Computed values

Q: What does HSE06@PBE give for antifluorite Li2Te [Fm-3m] (-4.5% uniaxial strain along [001])?
A: The calculated minimum direct band gap is 4.001 eV.

Task: estimate the LDA result for 2H epsilon-GaSe.
Answer: mean atomic volume 24 Å³ per atom
When it is measured, the volume is 24.14 Å³/atom (diffraction).